Simulation summary

Q: What does r2SCAN0 give for Cd₃SSeTe in Imm2?
A: The calculated smallest valence-to-conduction band gap at the same k-point is 2.291 eV.

Q: What does TASK give for ordered Cs₀.₅Rb₀.₅InI₃ in Cm (lattice parameters set to CsRbIn₂Br₆ values)?
A: The calculated smallest valence-to-conduction band gap at the same k-point is 2.729 eV.

Task: estimate the r2SCAN50 result for ordered Si₀.₂₅Ge₀.₇₅ in R3m ((0001) in-plane biaxial strain of +3%).
Answer: calculated smallest valence-to-conduction band gap at the same k-point 2.374 eV, elastic strain energy 26.03 meV per atom and average in-plane stress (σxx + σyy)/2 (tensile > 0) 6.163 GPa

Task: estimate the HSE06 result for ordered Mg₀.₅Zn₀.₅Se in P4̄m2 ((001) biaxial strain, ε∥ = +2.25%, ε⊥ = 0).
Answer: calculated smallest valence-to-conduction band gap at the same k-point 2.683 eV

Q: What does PBE0 give for SrTe in Pm3̄m (lattice parameters set to BaTe values)?
A: The calculated smallest valence-to-conduction band gap at the same k-point is 1.872 eV.
Experiment gives unstrained SrTe (Fm-3m) a smallest direct gap of 3.6 eV (optical spectroscopy).

Q: What does DD-RSH-CAM give for Sr3V2O8 in R-3m (-3.6% biaxial strain in the (0001) plane, other dimensions held)?
A: The calculated smallest valence-to-conduction band gap at the same k-point is 7.439 eV.
In experiments on unstrained Sr3V2O8 (R-3m), the band gap is 3.75 eV (powder, UV-vis diffuse reflectance).

Task: estimate the HSE06 result for Ag₂Na₂S₄Ti in C222.
Answer: calculated smallest valence-to-conduction band gap at the same k-point 2.722 eV and hole effective mass (harmonic mean over directions) 0.737 m0

Task: estimate the DSH+SOC result for half-Heusler BiCoZr ([110] axis strained by +2%, remaining dimensions unchanged).
Answer: calculated smallest valence-to-conduction band gap at the same k-point 1.294 eV

Task: estimate the HSE06 result for Al5As3Sb2 in R3m.
Answer: calculated smallest valence-to-conduction band gap at the same k-point 1.344 eV and hole effective mass (harmonic mean over directions) 0.246 m0

Task: estimate the r2SCAN+D3(BJ) result for NaAgS in P63/mmc.
Answer: calculated smallest valence-to-conduction band gap at the same k-point 0.383 eV

Q: What does GW (G0W0 from HSE06) give for BrC₂N₂Rb in C2/m ((001) in-plane biaxial strain of -1.5%)?
A: The calculated smallest valence-to-conduction band gap at the same k-point is 8.782 eV.

Q: What does r2SCAN+D3(BJ)-ATM give for BiSbAlS4Br in Cm (-1.6% biaxial strain in the (001) plane)?
A: The calculated smallest valence-to-conduction band gap at the same k-point is 2.019 eV.

Q: What does AK13 give for N₃Sc₂Y in P2₁/m?
A: The calculated smallest valence-to-conduction band gap at the same k-point is 0.786 eV.

Task: estimate the LDA+SOC result for MgGeP2 in I-42d (at 1.5 GPa).
Answer: calculated smallest valence-to-conduction band gap at the same k-point 1.173 eV
When MgGeP2 (sphalerite, F-43m) at ambient pressure is measured, the band gap is 2.0 eV.

Task: estimate the HSE06 result for CsInSe₂ in I4̄m2 (lattice parameters set to CsInTe₂ values).
Answer: calculated smallest valence-to-conduction band gap at the same k-point 1.392 eV

Task: estimate the HSE06 result for SnZnHg4Se4Te2 in Cm (at 4 GPa).
Answer: calculated smallest valence-to-conduction band gap at the same k-point 1.306 eV